| Formula | Symmetry | System | experiment | Method | Remark | Result |
|---|---|---|---|---|---|---|
| AlSeCl<sub>7</sub> | P1 | under 2 GPa | AlSeCl7 (P1) at ambient pressure: volume = 28.02 Å³/atom (diffraction) | r2SCAN+D3(BJ) | - | volume per atom 24.0 Å^3/atom |
| CaVZnF6 | P312 | - | - | AM05 | without LO-TO splitting | highest-frequency Γ mode without LO–TO splitting 442 1/cm |
| K5AuI4 | I4/mmm | - | - | HISS | - | theoretical E<sub>g</sub> 3.50 eV |
| CsVCl<sub>6</sub> | R-3 | - | - | DFT-LDA | - | volume per atom 24.0 Å^3/atom |
| MgLuCu<sub>3</sub>Ag | R3m | - | - | HSE12s | - | theoretical E<sub>g</sub> 0.00 eV |
| CdAs<sub>2</sub> | I4<sub>1</sub>22 | - | - | r2SCAN meta-GGA | without LO-TO splitting | highest-frequency Γ mode without LO–TO splitting 255 1/cm |
| ScCo3B2 | P6/mmm | - | - | r2SCAN meta-GGA | - | electronic DOS in a window of about ±0.4 eV centered on the Fermi energy 0.552 states/eV per atom |
| KGaS2 | I4/mcm | - | - | GGA-PBEsol | without LO-TO splitting | highest-frequency Γ mode without LO–TO splitting 376 1/cm |
| LaPtGaN | P4/nmm | - | - | PET-OMAD-S (machine-learned potential) | - | compression modulus 137 GPa |
| ZnO | F-43m | +1.5% strain applied along the [001] axis | unstrained ZnO (P63mc): density = 5.606 g/cm³ (bulk) | r2SCAN meta-GGA | - | calculated density 5.678 g/cm^3; average nearest-neighbor distance 1.977 Å; shortest O–neighbor distance in the first coordination shell 1.977 Å; maximum distance from O to its first-shell neighbors 1.977 Å; avg. transverse strain ε<sub>T</sub> -0.671 % |
| BaTiAs<sub>2</sub> | P6<sub>3</sub>/mmc | (0001) biaxial strain, ε = +3.6% | - | HISS | - | theoretical E<sub>g</sub> 0.00 eV |
| SrCaPt2Cd | Imm2 | - | - | HISS+SOC | - | electronic DOS in a window of about ±0.2 eV centered on the Fermi energy 0.333 states/eV per atom |
| CrFe<sub>2</sub>ScN | P4/mmm | in the MoFe<sub>2</sub>ScN lattice | - | r2SCAN+SOC | - | electronic DOS in a window of about ±0.4 eV centered on the Fermi energy 0.626 states/eV per atom; largest local magnetic moment (spin contribution) 2.825 Bohr magnetons; largest absolute orbital contribution to an atom's magnetic moment 0.040 Bohr magnetons |
| tetragonal BaTiO<sub>3</sub> | P4mm | (110) biaxial strain, ε = -1.6% | unstrained BaTiO3 (P4mm): volume = 12.81 Å³/atom (298 K, diffraction) | SOGGA | - | volume per atom 12.3 Å^3/atom |
| Mn<sub>2</sub>AlB<sub>2</sub> MAB phase | Cmmm | (001) biaxial strain, ε = +2% | unstrained Mn2AlB2 (Cmmm): band gap = 0 eV (metallic, no gap) | r2SCAN meta-GGA | - | theoretical E<sub>g</sub> 0.00 eV |
| RhCu<sub>2</sub>Sn | C2/m | - | - | GGA-PBEsol | - | electronic DOS in a window of about ±0.4 eV centered on the Fermi energy 0.447 states/eV per atom; maximum phonon frequency at Γ (simulation cell) 230.0 1/cm |